Calculated properties

hcp aluminum, (10-10) slab, film 14.8 angstroms in thickness / PBEsol / calculated E_gap: 0.0 eV [lab value: bulk Al (Fm-3m): band gap 0 eV (a metal, no gap)]
SnTiS4 (space group Cm, no. 8), 2D slab, 3L / LDA / calculated E_gap: 0.0 eV
BiI3-type vanadium(III) bromide, 2D slab, 1 ML / HSE06 / calculated E_gap: 2.5 eV
V2Nb5 (space group C2/m, no. 12), (100) slab, film 13.9 angstroms in thickness / r2SCAN / calculated E_gap: 0.0 eV
Rb2SnF6 (space group P-3m1), (10-10) surface, 21.4 Å film / PBE0@PBE / calculated E_gap: 8.2 eV
zinc-blende SiGe (space group F-43m) / HSE06@PBE / calculated E_gap: 1.1 eV [lab value: Si0.5Ge0.5 (alloy, amorphous): optical gap 1.45 eV (film, hydrogenated a-Si,Ge:H, about 50 at.% Ge, glow discharge, Tauc plot)]
sphalerite zinc telluride, (110) slab, film 13.1 angstroms in thickness / HSEsol / calculated E_gap: 2.3 eV [lab value: bulk ZnTe (F-43m): band gap 2.26 eV (bulk)]
SrSiN2 (space group P21/c, no. 14), (010) slab, film 7.3 angstroms in thickness / PBEsol / calculated E_gap: 1.9 eV [lab value: bulk SrSiN2 (P21/c): optical gap 4.2 eV (roughly, at an unstated temperature)]
TiWN2 (space group P-3m1, no. 164), (10-10) slab, film 7.3 angstroms in thickness / PBE / calculated E_gap: 0.0 eV
Zn2SSe (space group P3m1, no. 156), (11-20) slab, film 5.9 angstroms in thickness / HSE06@PBE / calculated E_gap: 3.5 eV
rock-salt CaO (space group Fm-3m), (110) surface, 10.2 Å film / PBE0@PBE / calculated E_gap: 4.3 eV [lab value: bulk CaO (rock-salt, Fm-3m): band gap 7.09 eV]
Ga3AlIn2N6 (space group P1, no. 1) / PBE0@PBE / calculated E_gap: 3.1 eV
NbZrHfN3 (space group P3m1, no. 156), (11-20) slab, film 6.4 angstroms in thickness / PBE / calculated E_gap: 0.0 eV
Ni2Ti2GeSi (space group P21/m, no. 11), (010) slab, film 3.7 angstroms in thickness / LDA / calculated E_gap: 0.0 eV
Cd4SeS3 (space group P-43m, no. 215) / PBE / calculated E_gap: 0.9 eV
Al2GaP3 (space group Imm2, no. 44), (010) slab, film 17.4 angstroms in thickness / HSE06@PBE / calculated E_gap: 1.8 eV
Re4KRbAs4 (space group C2/m, no. 12), (010) slab, film 4.0 angstroms in thickness / LDA / calculated E_gap: 0.0 eV
AlMnNi2 (space group P4/mmm, no. 123) / r2SCAN / calculated E_gap: 0.0 eV
CuRu3 (space group Pm-3m) / r2SCAN / calculated E_gap: 0.0 eV
6H-cadmium iodide (space group P3m1, no. 156), 2D slab, 4L / HSE06 / calculated E_gap: 3.3 eV [lab value: bulk CdI2 (P63mc): band gap 3.47 eV (an indirect gap, at an unstated temperature, from the absorption edge)]
orthorhombic GeS (space group Pnma), sheet, 1 layer / HSE06@PBE / calculated E_gap: 2.2 eV [lab value: GeS (Pnma): band gap 1.6 eV (nanostructure, 60 layers, absorption edge)]
GaInP2 (space group P3m1, no. 156), (11-20) slab, film 4.0 angstroms in thickness / PBEsol / calculated E_gap: 1.8 eV [lab value: GaInP2 (phase not stated): band gap 1.83 eV (p-type)]
Cu4Au (space group R-3m, no. 166), (10-11) slab, film 6.9 angstroms in thickness / r2SCAN+rVV10 / calculated E_gap: 0.0 eV
wurtzite beryllium oxide (space group P63mc, no. 186), (10-10) slab, film 14.0 angstroms in thickness / HSE06@PBE / calculated E_gap: 7.3 eV [lab value: bulk BeO (P63mc): band gap 10.5 eV (300 K, average over anisotropy)]